Y2Sc3Rh2 (space group C2/m) was studied in DFT (PBEsol), where its heat of formation equals -0.56 eV per atom.
Ti63Al (space group Fmm2) was studied in DFT (r2SCAN), where its heat of formation equals 0.00 eV per atom.
Within DFT (r2SCAN), HfZrC2 (space group P4/mmm) is found to have a heat of formation of -1.04 eV per atom.
SrGe7N10 (space group Pc) was studied in DFT (r2SCAN), where its heat of formation equals -0.26 eV per atom.
Within DFT (r2SCAN), Zr2O (space group P-31m) (no spin) is found to have a heat of formation of -1.99 eV per atom.
Within HSEsol, Sr7Cu8MgO16 (space group C2/m) is found to have a heat of formation of -1.79 eV per atom.
Within OFR2, gupeiite (Fe3Si) is found to have a heat of formation of -0.29 eV per atom. In the lab, it shows a formation enthalpy of -81 kJ/mol.
double perovskite Ca3WO6 was studied in r2SCAN+U, where its heat of formation equals -3.06 eV per atom. Measurements on it find a formation enthalpy of -2933 kJ/mol (298 K).
Within r2SCAN+rVV10, Mg2ZnO3 (space group Cmc2_1) is found to have a heat of formation of -2.49 eV per atom.
Within r2SCAN+rVV10, Bi2Cd3Al2Te3 (space group R3m) is found to have a heat of formation of -0.30 eV per atom.
LuIn (space group Pm-3m) was studied in r2SCAN+rVV10, where its heat of formation equals -0.49 eV per atom.
Sr23MgNb4O32 (space group Cm) was studied in DFT (r2SCAN), where its heat of formation equals -2.93 eV per atom.
Ca2RhIrO6 (space group C2/m) was studied in DFT (r2SCAN), where its heat of formation equals -1.93 eV per atom.
Within r2SCAN+rVV10, Y2ZrN (space group Immm) is found to have a heat of formation of -0.95 eV per atom.
Ti3S (space group Cmcm) was studied in DFT (r2SCAN), where its heat of formation equals -0.92 eV per atom.
TlAg2GaTe4 (space group I-4) was studied in HSE06+D3, where its heat of formation equals -0.20 eV per atom.
Ca3La3Pt4 (space group Amm2) was studied in r2SCAN+rVV10, where its heat of formation equals -0.96 eV per atom.
Fe5SiB2 (space group I4/mcm) was studied in DFT (r2SCAN), where its heat of formation equals -0.27 eV per atom.
Ba12PtAu6 (space group Im-3) was studied in DFT (r2SCAN), where its heat of formation equals -0.52 eV per atom.
Within r2SCAN+rVV10, Hg2CdZnS4 (space group I-42m) is found to have a heat of formation of -0.53 eV per atom.
Within hybrid DFT (HSE06), LiNiNbO4 (space group P4_322) is found to have a heat of formation of -2.30 eV per atom.
LuYO3 (space group P6_3/mmc) was studied in DFT (r2SCAN), where its heat of formation equals -3.79 eV per atom.
Within hybrid DFT (HSE06), ZnNiGe2O6 (space group R3) is found to have a heat of formation of -1.64 eV per atom.
Within r2SCAN0, Ba16YZr7O32 (space group P4/mmm) is found to have a heat of formation of -3.35 eV per atom.
Within hybrid DFT (HSE06), Au3AsS4 (space group Pmn2_1) is found to have a heat of formation of 0.05 eV per atom.
Ag16HgCd7Si8S32 (space group Cm) was studied in HSEsol, where its heat of formation equals -0.56 eV per atom.
Within DFT (r2SCAN), CsDyZnSe3 (space group Cmcm) is found to have a heat of formation of -1.67 eV per atom.
Within DFT (PBEsol), orthorhombic Mo2NiB2 is found to have a heat of formation of -0.55 eV per atom.
Within r2SCAN+rVV10, BaAu2S2 (space group I41/amd) is found to have a heat of formation of -1.07 eV per atom.
In31GaO48 (space group R3) was studied in r2SCANh, where its heat of formation equals -1.83 eV per atom.
Mn5Co3 (space group Im-3m) was studied in r2SCAN+rVV10, where its heat of formation equals -0.16 eV per atom.
Within r2SCAN+rVV10, δ′-Ti2N (space group I41/amd) (no spin) is found to have a heat of formation of -1.49 eV per atom. In the lab, Ti2N (P42/mnm) shows a formation enthalpy of -397.4 kJ/mol, or -1.373 eV/atom (handbook value quoted as experimental).